Computed values

TiSiC$_2$ [P3m1, trigonal], uniaxially strained by -1% along [0001]
functional: HSE06 hybrid DFT
calculated lowest direct bandgap: 2.253 eV

beta-SbO$_2$, uniaxially strained by +3% along [100]
functional: SCAN
calculated lowest direct bandgap: 2.619 eV
experimental value: unstrained SbO2 (Pna21): band gap 3.26 eV (powder, UV-vis absorption at room temperature)

Pb2ZrSnO6 [Pm], on the lattice of Pb2ZrTiO6
functional: HSE03
calculated lowest direct bandgap: 3.251 eV

antifluorite Mg$_2$Ge [Fm$\bar{3}$m, cubic]
functional: HSE06@PBE
calculated lowest direct bandgap: 1.704 eV
experimental value: smallest direct gap 1.6 eV (fluorite, Γ15 to Γ1 transition, from optical spectra)

rhombohedral LaOF [R$\bar{3}$m, rhombohedral]
functional: PBE+D3+SOC
calculated lowest direct bandgap: 4.302 eV

HfGe [F-43m]
functional: GW (G₀W₀@PBE)
calculated lowest direct bandgap: 0.427 eV

BiSbSe$_2$Te, isolated sheet
functional: HSE06 hybrid DFT
calculated lowest direct bandgap: 1.688 eV

Sn$_4$Si$_4$Te$_9$S$_3$ [P1, triclinic], at the lattice parameters of Sn$_4$Ge$_4$Te$_9$S$_3$
functional: DFT-LDA
calculated lowest direct bandgap: 0.918 eV

ScGe2SbTe5 [P3m1], +3% biaxial strain in the (0001) plane
functional: HSE03
calculated lowest direct bandgap: 0.523 eV

tetragonal InGaAl2Sb4 [#115], [110] axis strained uniaxially by -2%
functional: HSE06@PBE
calculated lowest direct bandgap: 0.880 eV

Zn$_5$S$_2$Se$_2$Te [R3m, rhombohedral]
functional: DFT (PBE)
calculated lowest direct bandgap: 0.239 eV

MgZnO$_2$ [P$\bar{4}$m2, tetragonal], at 8 GPa
functional: GW (G₀W₀@PBE)
calculated lowest direct bandgap: 3.958 eV
experimental value: MgZnO2 (alloy, P63mc): band gap 4.5 eV (film)

γ-Si3N4 [Fd-3m], +3.6% shear strain between [001] and [110]
functional: HSE06@PBE
calculated lowest direct bandgap: 4.223 eV
experimental value: unstrained Si3N4 (c (cubic), Fd-3m): band gap 4.8 eV

Ge$_2$Sb$_2$S$_2$Te$_3$ [Cm, monoclinic], at 6 GPa
functional: PBE0@PBE
remark: doubtful: the step to a band edge, which was taken from another method's bands, may not hold here
calculated lowest direct bandgap: 0.972 eV

HfZrO$_4$ [P$\bar{4}$m2, tetragonal], at 3 GPa
functional: GW (G₀W₀@LDA)
calculated lowest direct bandgap: 6.181 eV

InGaN$_2$ [P3m1, trigonal]
functional: PBE0
calculated lowest direct bandgap: 1.831 eV
experimental value: In0.5Ga0.5N (alloy, wurtzite, P63mc): band gap 1.75 eV (film, 295 K, optical absorption)

Cs$_2$SiSe$_3$ [C2/m, monoclinic], +5.4% shear, axes [001] and [010]
functional: PBE+D3(BJ)
calculated lowest direct bandgap: 2.198 eV

ZrSnS$_4$, isolated sheet, at the lattice parameters of ZrSnSe$_4$
functional: HSE06 hybrid DFT
calculated lowest direct bandgap: 1.647 eV

Hf$_2$ZrGeO$_8$ [C2/m, monoclinic]
functional: DFT (PBE)
calculated lowest direct bandgap: 1.745 eV

rocksalt BaS
functional: B3LYP
calculated lowest direct bandgap: 3.758 eV
experimental value: smallest direct gap 3.94 eV (NaCl structure, 2 K, at X)

ZrSn$_3$Se$_8$ [P$\bar{3}$m1, trigonal]
functional: rVV10
calculated lowest direct bandgap: 0.681 eV

SrSnN$_2$ [P4/nmm, tetragonal]
functional: optB88-vdW
calculated lowest direct bandgap: 0.852 eV

SiGe$_2$N$_4$ [I$\bar{4}$2d, tetragonal], under biaxial strain of -0.5% in the (001) plane
functional: HSE06@PBE
calculated lowest direct bandgap: 4.292 eV

Ga$_7$AlSb$_8$ [Pmm2, orthorhombic], under biaxial strain of -0.8% in the (001) plane
functional: HSE06@PBE
calculated lowest direct bandgap: 0.877 eV